Crystal	Space group	experiment	Theory	Calculated energy band gap [eV]
hexagonal MgO	P6₃/mmc, No. 194	MgO (Fm-3m): band gap = 7.77 eV (reflectance)	HSE06 hybrid DFT	6.0
ZrTi2Al	Amm2	-	r2SCAN meta-GGA	0.0
triclinic C₁₈H₂₈N₂O₂	P1̄, No. 2	-	HSE06 hybrid DFT	4.2
monoclinic Th(SO₄)(TeO₃)	P2₁/c, No. 14	-	HSE06 hybrid DFT	5.8
chursinite (Hg₃AsO₄)	-	-	HSE06 hybrid DFT	1.7
monoclinic BaCuCrTe₃	P2₁/m, No. 11	-	r²SCAN+rVV10	0.2
La4SnGeTe2	P2/m	-	HSE06 hybrid DFT	0.0
orthorhombic TlAgTe	Pnma, No. 62	-	HSE06 hybrid DFT	1.1
monoclinic Na₂Mo₃Te₃O₁₆	C2, No. 5	band gap = 2.95 eV	GW (G0W0 from r²SCAN)	4.4
tetragonal Sr₂Au₄GaSi₃	P4̄m2, No. 115	-	r2SCAN meta-GGA	0.0
trigonal Tl₃SrCd₂F₉	P3̄m1, No. 164	-	HSE06 hybrid DFT	5.4
Y8ZnTe4Se3	R-3m	-	HSE06 hybrid DFT	0.0
orthorhombic Ag₃NbCl₈	C222, No. 21	-	HSE06 hybrid DFT	1.9
C13H14MnNO3	C2	-	HSE06 hybrid DFT	5.1
K2TiAt6	Fm-3m	-	HSE06 hybrid DFT	1.4
monoclinic TiAsO₄	Cm, No. 8	-	HSE06 hybrid DFT	4.1